DFT results

Formula & Space group & observed & Functional & Mean atomic volume [A^3/atom] \\
\hline
TaTe4 & P4/mcc & TaTe4 (P4cc): volume = 28.89 Å³/atom (diffraction) & PET-MAD-S 1.6 (machine-learned potential) & 30.3 \\